How well do first-principles methods describe Na2LiP3O9·4H2O (P-1)?

### Volume
| source | value | notes |
|---|---|---|
| r2SCAN | 10.54 Å³/atom | calculated |
| r2SCAN+rVV10 | 10.28 Å³/atom | calculated |
| lab | 10.72 Å³/atom | diffraction |